Computed values

## trigonal BaTiRuO₆ [P3̄1m]
OFR2 results
electronic DOS in a window of about ±0.4 eV centered on the Fermi energy: 0.794 states/eV per atom

## Mg2Pt9Ni [P4/mmm]
DFT-HSE06 results
electronic DOS in a window of about ±0.4 eV centered on the Fermi energy: 0.678 states/eV per atom
shear modulus (VRH average): 82.77 GPa
modulus of elasticity (Hill average): 221.1 GPa
elastic constant C11: 297.3 GPa
elastic constant C12: 189.7 GPa
elastic constant C13: 183.7 GPa

## hexagonal Zr₂RuSi₃ [P6₃/mmc]
HISS results
electronic DOS in a window of about ±0.4 eV centered on the Fermi energy: 0.434 states/eV per atom

## orthorhombic ordered Sr₁.₅Ca₀.₅Au₃Ag [F222], 1 GPa
DFT-PBEsol results
electronic DOS in a window of about ±0.4 eV centered on the Fermi energy: 0.347 states/eV per atom

## monoclinic Lu₆P₂SbAs₃ [Cm]
DFT-r2SCAN results
electronic DOS in a window of about ±0.4 eV centered on the Fermi energy: 0.117 states/eV per atom

## monoclinic Y₆AsP₄Bi [C2/m]
DFT-HSE06 results
electronic DOS in a window of about ±0.4 eV centered on the Fermi energy: 0.080 states/eV per atom

## rhombohedral Ag₄Co₃IrTe₈ [R3̄m], -3% biaxial strain parallel to (0001)
DFT-PBEsol results
electronic DOS in a window of about ±0.4 eV centered on the Fermi energy: 0.494 states/eV per atom
energy difference ΔE with respect to the unstrained lattice: 14.53 meV per atom
direction-averaged in-plane stress σip (positive for tension): -2.895 GPa

## Au5Ni4 [C2/m], spins alternating (010) planes
DFT-PBEsol results
remark: doubtful
electronic DOS in a window of about ±0.4 eV centered on the Fermi energy: 1.613 states/eV per atom

## Y₂Ru₂O₇ pyrochlore, -2% biaxial strain parallel to (001)
DFT-PBEsol results
electronic DOS in a window of about ±0.4 eV centered on the Fermi energy: 0.686 states/eV per atom
spin polarization P close to the Fermi level: -12.16 %
largest on-site spin moment: 0.268 μB
measured: unstrained Y2Ru2O7 (Fd-3m): ordered moment = 1.36 μB (for Ru, roughly, by neutron scattering)

## orthorhombic Si₂CGe [Cmm2], +1% [001] uniaxial strain
GFN1-xTB (tight binding) results
electronic DOS in a window of about ±0.4 eV centered on the Fermi energy: 0.058 states/eV per atom

## orthorhombic UTcC₂ [Pnma]
DFT-HSE06 results
electronic DOS in a window of about ±0.4 eV centered on the Fermi energy: 0.659 states/eV per atom

## tetragonal RhAuCd₂In₂ [P4/mmm]
DFT-PBEsol results
electronic DOS in a window of about ±0.4 eV centered on the Fermi energy: 0.464 states/eV per atom

## AuCu2Sn3 [P63/mmc]
DFT (LDA) results
electronic DOS in a window of about ±0.4 eV centered on the Fermi energy: 0.329 states/eV per atom

## rhombohedral WCo₃ [R3̄m]
DFT-PBEsol results
electronic DOS in a window of about ±0.4 eV centered on the Fermi energy: 0.838 states/eV per atom
spin polarization P close to the Fermi level: -4.72 %
largest on-site spin moment: 0.277 μB

## hexagonal Pt₃In₂ [P6₃/mmc], under +1.8% shear between [0001] and [112̄0]
DFT-PBEsol results
electronic DOS in a window of about ±0.4 eV centered on the Fermi energy: 0.214 states/eV per atom
energy difference ΔE with respect to the unstrained lattice: 0.832 meV per atom
shear stress τ: 0.798 GPa

## trigonal Hf₃Ta₂WN₆ [P3m1], -3% [112̄0] uniaxial strain
WC results
electronic DOS in a window of about ±0.4 eV centered on the Fermi energy: 0.297 states/eV per atom